DFT results

formula	symmetry	system	experiment	functional	remark	volume [Å3/atom]
rock-salt AgCl	-	under biaxial strain of +0.8% in the (111) plane	unstrained AgCl (Fm-3m): volume 21.33 Å³/atom (diffraction)	PBE+D3(BJ)	-	21.2
TiSiGe	#12	under biaxial strain of +1.2% in the (001) plane	-	revTPSS	doubtful: the result may have an error that comes from the set-up or the analysis	14.7
C15 CaAl2	-	-	volume 21.49 Å³/atom (diffraction)	AM05	-	20.8
ZnSiP2	#25	-	-	GGA-PBE	-	19.3
ordered Sc0.75Al0.25N	#11	under biaxial strain of -3.6% in the (001) plane	-	PET-MAD-S 1.6 (machine-learned potential)	-	9.9
SrCaTiO4	#107	-	-	MACE-MPA-0 (machine-learned potential)	-	13.4
Ga3B2N5	I-4m2	-	-	PET-OMat-S (machine-learned potential)	-	9.2
ordered Hf0.5Zr0.5Cl4	#3	under biaxial strain of +1.5% in the (001) plane	-	PET-OMAD-S+D3(BJ) (machine-learned potential)	-	26.1
GeSi3C3Sn	#6	at 2.5 GPa	-	DFT-LDA	-	13.4
AsI3	#148	-1% strain applied along the [1-100] axis	unstrained AsI3 (R-3): volume 40.19 Å³/atom (diffraction)	PET-MAD-S 1.6+D3(BJ) (machine-learned potential)	-	37.5
diamond cubic Si	-	-	volume 20.02 Å³/atom (298 K, diffraction)	DFT-LDA	-	19.6
KMn3TaO9	#31	-	-	PBE+U	-	12.6
4H-Ge	-	under biaxial strain of +1.5% in the (0001) plane	unstrained Ge (Fd-3m): volume 22.64 Å³/atom (298 K, diffraction)	GFN1-xTB (tight binding)	-	24.9
ordered Cd0.875Hg0.125S	#8	-	-	Stillinger-Weber (force field)	-	24.9
Sn4Ge2SeTe5	#156	-	-	GGA-PBE	-	30.5
AgNi2Sn	#216	-	-	GGA-PBE	-	15.1
As3Se2S	#164	at 15 GPa	-	GGA-PBEsol	-	17.0
AlN	#225	-	AlN (P63mc): volume 10.43 Å³/atom (diffraction)	GGA-PBE	-	8.4
ordered Hf0.5Zr0.5WN	#99	-	-	SevenNet-0 (machine-learned potential)	doubtful: it relaxed to a cell whose proportions differ from the given one's by over 8%	13.9
GaAl2As2P	#156	-	-	r²SCAN	-	22.0
Al3Pt	#221	-	-	DFT-LDA	-	14.5
cubic CdS	#216	-	volume 24.81 Å³/atom (diffraction)	PET-MAD-S 1.6 (machine-learned potential)	-	25.4
WMoPt3Al7	#149	under biaxial strain of -1.5% in the (11-20) plane	-	r²SCAN	-	14.8
SnZn4SSe4	#12	-	-	PET-OMat-S (machine-learned potential)	-	20.9